Computed values

crystal & symmetry & system & functional & result & expt. \\
\hline
TiSi₃C₄ & P3m1 & uniaxial strain ε = +2.4% along [1-100] & DFT (r2SCAN) & a-axis length 3.179 Å; unit-cell parameter c 10.37 Å; crystal density 3.345 g/cm³; mean distance to the closest neighbouring atom 1.909 Å; shortest C–neighbor distance in the first coordination shell 1.879 Å; distance from C to its farthest first-shell neighbor 2.075 Å & - \\
HfY₂N₂ & C2/m & - & r2SCAN+D3(BJ) & a-axis length 5.810 Å; b lattice parameter 3.357 Å; unit-cell parameter c 8.645 Å; crystal density 7.749 g/cm³; mean distance to the closest neighbouring atom 2.331 Å; average nearest-neighbor distance around Y (CN = 3) 2.393 Å & - \\
CoTiSi & P-62m & uniaxial strain ε = +2.4% along [11-20] & DFT (r2SCAN) & a-axis length 5.988 Å; unit-cell parameter c 3.673 Å; crystal density 5.811 g/cm³; mean distance to the closest neighbouring atom 2.400 Å; shortest Si–neighbor distance in the first coordination shell 2.310 Å; distance from Si to its farthest first-shell neighbor 2.616 Å & - \\
AuScGe & P6₃mc & uniaxial strain ε = -0.5% along [11-20] & DFT-PBEsol & a-axis length 4.314 Å; unit-cell parameter c 6.793 Å; crystal density 9.581 g/cm³; mean distance to the closest neighbouring atom 2.656 Å; shortest Ge–neighbor distance in the first coordination shell 2.573 Å; distance from Ge to its farthest first-shell neighbor 3.214 Å & unstrained AuScGe (P63mc): a = 4.308, c = 6.846 Å (X-ray diffraction) \\
Hg₂LiBSe₄ & I-4 & +1.5% equibiaxial strain in (001) & DFT (r2SCAN) & a-axis length 5.816 Å; unit-cell parameter c 11.04 Å; crystal density 6.537 g/cm³; mean distance to the closest neighbouring atom 2.290 Å; shortest Li–neighbor distance in the first coordination shell 2.501 Å; distance from Li to its farthest first-shell neighbor 2.501 Å & - \\
BaLa2Co & R3m & - & DFT (r2SCAN) & a-axis length 4.151 Å; unit-cell parameter c 29.98 Å; crystal density 5.278 g/cm³; mean distance to the closest neighbouring atom 3.123 Å & - \\
LiVF6 & C2/m & +1.2% uniaxial strain along [001] & DFT (r2SCAN) & a-axis length 9.015 Å; b lattice parameter 5.332 Å; unit-cell parameter c 5.222 Å; crystal density 2.790 g/cm³; mean distance to the closest neighbouring atom 1.808 Å; shortest V–neighbor distance in the first coordination shell 1.779 Å & - \\
Pb₃La & R-3m & - & DFT-PBEsol & a-axis length 6.900 Å; unit-cell parameter c 8.464 Å; crystal density 10.86 g/cm³; mean distance to the closest neighbouring atom 3.450 Å; average nearest-neighbor distance around La (CN = 12) 3.452 Å & - \\
SnMnNa₂I₆ & R3 & - & DFT-PBEsol & a-axis length 7.755 Å; unit-cell parameter c 20.67 Å; crystal density 4.540 g/cm³; mean distance to the closest neighbouring atom 2.942 Å & - \\
TiPdGe & P-62m & - & DFT (r2SCAN) & a-axis length 6.593 Å; unit-cell parameter c 3.716 Å; crystal density 8.080 g/cm³; mean distance to the closest neighbouring atom 2.562 Å; shortest Ge–neighbor distance in the first coordination shell 2.477 Å; distance from Ge to its farthest first-shell neighbor 2.723 Å & a = 6.603, c = 3.7 Å (293 K, diffraction) \\
Lu₂AsBi & R-3m & - & DFT (r2SCAN) & a-axis length 4.169 Å; unit-cell parameter c 20.80 Å; crystal density 10.08 g/cm³; mean distance to the closest neighbouring atom 2.922 Å; shortest As–neighbor distance in the first coordination shell 2.874 Å; distance from As to its farthest first-shell neighbor 2.874 Å & - \\
BiAlGaSb & Cc & - & DFT (r2SCAN) & a-axis length 8.848 Å; b lattice parameter 8.848 Å; unit-cell parameter c 7.658 Å; crystal density 5.800 g/cm³; mean distance to the closest neighbouring atom 2.688 Å; lattice angle β of the conventional cell 125.3 degrees & - \\